DFT results

Na2Pt [Cmcm], under +1.5% of biaxial strain in the (10-10) plane by DFT-PBE → a-axis lattice constant 5.014 Å, c-axis lattice parameter 6.226 Å
trigonal ordered WS₀.₇₅Se₁.₂₅ [P3m1, trigonal] by PBE+D3(BJ) → a-axis lattice constant 3.229 Å, c-axis lattice parameter 25.04 Å
monoclinic Ti₂ZrPb₃O₉ [Pm, monoclinic] by DFT-r2SCAN → a-axis lattice constant 5.837 Å, unit-cell parameter b 3.981 Å, c-axis lattice parameter 8.984 Å
orthorhombic AlSc₂YN₄ [Pmmm, orthorhombic], carbon atom occupying a nitrogen lattice site (next to 2 Al and 4 Sc), 1 out of 16 by DFT (LDA) → a-axis lattice constant 3.126 Å, unit-cell parameter b 4.565 Å, c-axis lattice parameter 6.257 Å, mean dopant-site bond length (CN = 6) 2.199 Å, relative variation of the volume per atom 0.685 %
RhPt2 [P-3m1], under +1.5% of biaxial strain in the (0001) plane ({111} on the underlying cubic axes) by DFT-PBE → a-axis lattice constant 2.819 Å, c-axis lattice parameter 6.694 Å
rhombohedral B₆As [R3̄m, rhombohedral], carbon atom occupying a boron lattice site (next to 1 As and 5 B), 4.17% C doping by DFT-PBE → a-axis lattice constant 6.128 Å, c-axis lattice parameter 11.97 Å, mean dopant-site bond length (CN = 6) 1.793 Å, relative variation of the volume per atom -0.463 %
L10 FePt [P4/mmm, tetragonal] by DFT-PBEsol (remark: not the ground state) → a-axis lattice constant 2.701 Å, c-axis lattice parameter 3.651 Å; vs experiment: a = 2.724, c = 3.72 Å (diffraction)
cubic Ru [Fm3̄m, cubic], gold substitutional, 1 out of 27 by DFT-PBEsol → a-axis lattice constant 3.779 Å, mean dopant-site bond length (CN = 12) 2.726 Å, relative variation of the volume per atom 0.893 %